Simulation summary

compound, space group, case, method, remark, result, measured
orthorhombic TaNbV, "Imma, no. 74", (001) in-plane biaxial strain of -1.5%, DFT (PBE), -, lattice parameter a 5.119 angstrom; lattice constant b 5.226 angstrom; unit-cell parameter c 7.480 angstrom; density 10.78 g/cm^3; mean nearest-neighbour distance 2.731 angstrom; minimum first-shell coordination distance d_min of V 2.559 angstrom, -
hexagonal WMoTe4, "P-6m2, no. 187", -, rev-vdW-DF2, -, Voigt–Reuss–Hill shear modulus 32.03 GPa; VRH Young's modulus 75.93 GPa; stiffness matrix element C11 129.6 GPa; stiffness matrix element C12 28.64 GPa; stiffness matrix element C13 11.83 GPa, -
Ti2N2FBr, -, "freestanding sheet, +1.5% equibiaxial in-plane strain", DFT (PBEsol), doubtful, E_vac − E_CBM 6.11 eV, -
rutile-type SiO2, -, -, rigid-ion Morse (force field), -, structural energy difference relative to the P41212 form 200.8 meV/atom, -
trigonal InGaAlSb3, "P3m1, no. 156", "ε = +2.25% along [1-100], all other strain components zero", DFT (PBEsol), -, calculated VBM–CBM gap 0.00 eV, -
trigonal InGa3SeS3, "P3m1, no. 156", -, GW (G0W0 from PBE), -, calculated VBM–CBM gap 2.07 eV, -
zinc-blende SiGe, -, -, optB88-vdW, doubtful: it includes the strain energy of another functional's geometry, energy relative to the I212121 ordering 9.039 meV/atom, -
rhombohedral GaBP2, "R3m, no. 160", -, DFT (PBE), -, density 3.680 g/cm^3; mean nearest-neighbour distance 2.100 angstrom; lattice parameter a 3.547 angstrom; unit-cell parameter c 35.42 angstrom; mean bond length between the Ga site and its 4 nearest neighbours 2.288 angstrom, -
cubic AlGa3P4, "P-43m, no. 215", (001) in-plane biaxial strain of -2.4%, PET-MAD-S 1.6 (machine-learned potential), -, energy difference ΔE with respect to the unstrained lattice 9.847 meV/atom; average in-plane stress (tensile positive) -3.320 GPa, -
tetragonal WMoS6, "P4/mmm, no. 123", -, r2SCAN meta-GGA, -, enthalpy of formation -0.04 eV/atom, -
rhombohedral Ti5Pt5Ge3Si2, "R3m, no. 160", -, RPBE, doubtful: it includes the strain energy of another functional's geometry, enthalpy of formation -0.86 eV/atom, -
Au, Fm-3m, -, DFT (PBE), -, electronic DOS in a window of about ±0.2 eV centered on the Fermi energy 0.291 states/eV per atom; average band velocity magnitude at E_F 13.31 10⁵ m/s; free-carrier plasma energy averaged over all directions 8.757 eV; direction-averaged resistivity scaling figure of merit (ρ_0λ) 8.652 10⁻¹⁶ Ω m², plasma energy 8.45 eV (Drude fit to optical data)
tetragonal TiSi5N8, "I-4, no. 82", -, rev-vdW-DF2, -, calculated VBM–CBM gap 2.78 eV, -
rhombohedral Cs3Rb5O4, "R3m, no. 160", -, RPBE, doubtful: it includes the strain energy of another functional's geometry, enthalpy of formation -0.76 eV/atom, -
delafossite CuAlO2, "R-3m, no. 166", -, HSE03+SOC, -, calculated VBM–CBM gap 3.27 eV, -
Nb3GeO8, P4/mmm, -, r2SCAN meta-GGA, doubtful, electronic DOS in a window of about ±0.4 eV centered on the Fermi energy 0.383 states/eV per atom, -